First-principles data

HgMg2Pt2Si2Tl (P3m1) (+2.4% biaxial strain in the (0001) plane) was studied in DFT-PBE, where its V/N equals 21.3 Å³ per atom. Mg4O7Zn3 (Cm) (+3% uniaxial strain along [001]) was studied in DFT-PBEsol, where its V/N equals 9.7 Å³ per atom. SrTiO3 (R3m) was studied in PET-OMAD-S (machine-learned potential), where its V/N equals 11.8 Å³ per atom. When SrTiO3 (Pm-3m) is measured, the volume is 11.85 Å³/atom (diffraction). In2Al2P3As (Pm) was studied in r2SCAN+rVV10, where its V/N equals 23.4 Å³ per atom. As4Fe3Ni (Pm) was studied in SevenNet-l3i5 (machine-learned potential), where its V/N equals 13.5 Å³ per atom. CsCl-type CoFe was studied in DFT (LDA), where its V/N equals 10.5 Å³ per atom. Experiment gives CoFe (Pm-3m) a volume of 11.66 Å³/atom (diffraction). Al2Ti (Fm-3m) was studied in PET-OMat-S (machine-learned potential), where its V/N equals 19.9 Å³ per atom. As measured, Al2Ti (Cmmm) has a volume of 16.09 Å³/atom (diffraction). pyrite-type PdS2 (Pa-3) was studied in DFT-PBEsol, where its V/N equals 16.7 Å³ per atom. In the lab, PdS2 (Pbca) shows a volume of 18.99 Å³/atom (diffraction). Within MACE-MPA-0 (machine-learned potential), MgSe2Zn (P3m1) is found to have a V/N of 25.5 Å³ per atom. O6Pb2SnTi (Pmm2) was studied in DFT-PBEsol, where its V/N equals 13.1 Å³ per atom. Within GFN1-xTB (tight binding), BN (P63/mmc) is found to have a V/N of 9.2 Å³ per atom. Experiment gives BN (P63/mmc) a volume of 9.04 Å³/atom (diffraction). Within PET-MAD-S 1.6 (machine-learned potential), LiAgF2 (Cm) (-0.8% uniaxial strain along [100]) is found to have a V/N of 11.6 Å³ per atom.